Calculated properties

1. trigonal SrSn2Se3 (P-3m1, trigonal): r2SCAN+rVV10 volume 28.4 Å³/atom
2. rhombohedral RuCu4Al7 (R-3m, rhombohedral), compare: mixture: LDA LDA equilibrium volume 13.88 Å³/atom, LDA formation energy -0.312 eV atom⁻¹
3. tetragonal V3IrB4 (I-4m2, tetragonal): PBEsol ρ(300 K) 41.7 μΩ·cm
4. tetragonal barium zirconium sulfide (I4/mcm, tetragonal): r2SCAN+rVV10 lowest optical phonon frequency 40 cm^-1, ω_max(Γ) with LO–TO splitting 436 cm^-1
5. hexagonal Y2O2S (P-3m1): r2SCAN, averaged at 300 K average hole effective mass 1.14 m_e
6. cubic LuPt2In (Fm-3m, cubic): r2SCAN, for the best-conducting or the mean polarisation (remark: above a zero of ε1 at 2.78 eV that is too damped to count) lowest plasmon resonance energy (max-conductivity or avg. polarization) 12.78 eV
7. monoclinic strontium orthotellurate (P21/c, monoclinic), temperature: 300: Boltzmann equation in r2SCAN directionally averaged lattice thermal conductivity κL at 300 K from the r2SCAN phonon BTE 1.27 W/(m K), κ_lat along the lowest-conductivity axis (T = 300 K, BTE, r²SCAN) 1.09 W/(m K), ratio of maximum to minimum directional lattice thermal conductivity at 300 K from the Boltzmann transport equation with the r2SCAN functional 1.28, mean fractional phonon linewidth ⟨Γ/ω⟩ at T = 300 K from r²SCAN 3.5 %, wave-like tunneling fraction of the lattice thermal conductivity at 300 K calculated with r2SCAN 36 %
8. monoclinic lithium hexafluorogallate (Cm, monoclinic): r²SCAN net magnetization 0.00 μB per atom
9. CuBe2B (Fm-3m): r²SCAN crystal density 4.71 g cm⁻³, cohesive energy (E_coh) 4.09 eV atom⁻¹, DOS at EF 0.192 per eV per atom
10. chalcopyrite ZnSiAs2 (I-42d): r²SCAN net magnetization 0.00 μB per atom
11. tetragonal KPt4Ga4 (I422, tetragonal): r²SCAN energy width of the hyperbolic regime 0.00 eV, chroma C* 7, perceptual lightness L* 73, a* 1, b* value 7, lowest principal plasma energy 4.27 eV
12. tetragonal Hf2TiGeO8 (I-4, tetragonal), gap: G0W0: the Bethe-Salpeter equation (on r2SCAN's bands) Bethe-Salpeter binding energy Eb of the first singlet exciton 1.043 eV, E(first bright exciton) − E(S1) 0.000 meV, E(first non-dark singlet) − E(S1) 0.000 meV, total oscillator strength per unit volume of the lowest-energy bright exciton 0.18 per nm³, lowest bright exciton oscillator strength for optimally polarised light 0.3 per nm³, energy of the lowest singlet exciton relative to the lowest triplet 144.1 meV
13. cubic FeTiS (F-43m, cubic): r2SCAN, of the electrons alone optical refractive index 4.355, Δn 0.000
14. CaHg3 (Pm-3m): r2SCAN, for the best-conducting or the mean polarisation lowest plasmon resonance energy (max-conductivity or avg. polarization) 6.64 eV
15. CsAgTe (P63/mmc): r²SCAN crystal density 5.39 g cm⁻³, decomposition energy (negative if stable) -47 meV/atom, cohesive energy (E_coh) 2.73 eV atom⁻¹
16. monoclinic sodium carbonate (Cc, monoclinic): r2SCAN, harmonic lowest optical phonon frequency ω_opt(Γ) in r2SCAN (< 0 if imaginary) 74 cm^-1, maximum Γ-point phonon frequency ω_max (r²SCAN, no non-analytic term correction) 1454 cm^-1, ω_min at cell-doubling q-points (r2SCAN, negative if imaginary) -23 cm^-1, r²SCAN minimum phonon frequency (negative if imaginary, otherwise set to 0) -23 cm^-1, r²SCAN maximum phonon frequency ω_max 1564 cm^-1; vs observed: Na2CO3 (C2/m): highest zone-centre phonon 1425 cm⁻¹ (film, 80 K, infrared absorption)
17. orthorhombic lithium tetrachloroaluminate (Cmcm, orthorhombic): time-dependent LDA main peak position of the TDDFT energy-loss function 20.2 eV
18. rhombohedral NaNbMoO6 (R3, rhombohedral): r²SCAN volume 12.8 Å³/atom
19. tetragonal GaPBr4Cl4 (P-4m2, tetragonal): r2SCAN+rVV10 formation enthalpy -0.85 eV atom⁻¹
20. K2NaBP2 (P4/mbm): r2SCAN+rVV10 crystal density 1.77 g cm⁻³, decomposition energy (negative if stable) 61 meV/atom, cohesive energy (E_coh) 3.19 eV atom⁻¹
21. hexagonal BaThF6 (P-6m2, hexagonal): r²SCAN crystal density 6.67 g cm⁻³, decomposition energy (negative if stable) 88 meV/atom, cohesive energy (E_coh) 5.95 eV atom⁻¹; vs observed: BaThF6 (phase not stated): density 6.7 g/cm³
22. tetragonal FePd2H2 (I4/mmm, tetragonal): r2SCAN, from the Fermi surface mean plasma frequency 4.11 eV
23. triclinic CsWO3F (P1, triclinic): HSE06 calculated minimum direct band gap 3.85 eV
24. cubic Sn2BrF3 (P213, cubic): r²SCAN crystal density 4.76 g cm⁻³, decomposition energy (negative if stable) -14 meV/atom, cohesive energy (E_coh) 3.78 eV atom⁻¹
25. rhombohedral SbI3 (R-3): r2SCAN+D4 volume 42.2 Å³/atom; vs observed: volume 42.20 Å³/atom (diffraction)
26. tetragonal RbHI2 (I4/mcm, tetragonal): r2SCAN+rVV10 formation enthalpy -0.87 eV atom⁻¹
27. monoclinic Sr2Ti3O8 (C2/m, monoclinic): r²SCAN volume 13.3 Å³/atom
28. orthorhombic Na4P2O7 (P212121, orthorhombic): r²SCAN high-frequency dielectric constant ε∞ 2.22, lowest optical phonon frequency 41 cm^-1, ω_max(Γ) with LO–TO splitting 1208 cm^-1, Pekar factor 1/ε∞ − 1/ε_0 0.275
29. hexagonal Ni3GaTe2 (P63/mmc, hexagonal): LDA net magnetization 0.00 μB per atom
30. rhombohedral CrThGeO7 (R3m, rhombohedral): r²SCAN static dielectric constant 7.1
31. KI2O5F (Pc): DD-r2SCANH with spin-orbit coupling calculated E_gap 5.72 eV
32. hexagonal hafnium nitride (P63/mmc, hexagonal): r²SCAN ρ(300 K) 31.5 μΩ·cm; vs observed: HfN (Fm-3m): resistivity 33 μΩ cm (295 K, handbook value)